Simulation summary

1. Ag2ReTcO8 in I-4: PBEsol theoretical energy gap 2.04 eV
2. BiSbTe3 in R3m, atomically thin sheet, thickness of 2 layers: HSE06@PBE theoretical energy gap 0.69 eV
3. B4N3P in Cm, (010) face, 6.5 Å thick layer: PBEsol theoretical energy gap 0.77 eV
4. Hg2AsI in R3m, atomically thin sheet, 1L: PBE+D3(BJ) theoretical energy gap 0.00 eV
5. In5GaAs6 in Cm: AM05 theoretical energy gap 0.00 eV
6. potassium hydrosulfide in P21/m, (010) face, 12.2 Å thick layer: PBE theoretical energy gap 3.13 eV
7. chromium(II) bromide in C2/m: HSE06 (remark: not the ground state; doubtful: the step to a band edge, which was taken from another method's bands, may not hold here) theoretical energy gap 2.61 eV
8. corundum-type In2O3 in R-3c, (0001) surface, 4.9 Å film: PBEsol theoretical energy gap 1.23 eV; vs measured: bulk In2O3 (corundum (α), R-3c): optical gap = 3.7 eV
9. wurtzite BeO in P63mc, (11-20) surface, 10.8 Å film: PBE0@PBE theoretical energy gap 8.37 eV; vs measured: bulk BeO (wurtzite, P63mc): band gap = 10.6 eV
10. PtTe in R-3m: PBE+D3(BJ) theoretical energy gap 0.00 eV; vs measured: band gap = 0 eV (a metal, no gap)
11. Pb3S2Se in C2/m: HSE06 theoretical energy gap 0.95 eV
12. ordered SnS0.5Se0.5 in P21/m, atomically thin sheet, thickness of 2 layers: HSE06@PBE theoretical energy gap 1.09 eV
13. BaZn2As2, (101) thin film, around 12 Å in thickness, indices relative to the ordered structure's axes, outermost As exchanged for Bi: HSE06 theoretical energy gap 0.00 eV
14. ordered Ge0.25Si0.75 in Pmn21, (100) face, H-terminated 7.8 Å slab: GLLB-SC theoretical energy gap 1.91 eV
15. ordered W0.5Mo0.5S2 in Pmma, atomically thin sheet, thickness of 2 layers: PBE0@PBE theoretical energy gap 2.46 eV; vs measured: W0.5Mo0.5S2 (alloy, P63/mmc): optical gap = 1.87 eV (1 layer, reflectance contrast at room temperature)
16. body-centered tetragonal indium, (001) face, 9.1 Å thick layer: PBEsol theoretical energy gap 0.00 eV; vs measured: bulk In (I4/mmm): band gap = 0 eV (a metal, no gap)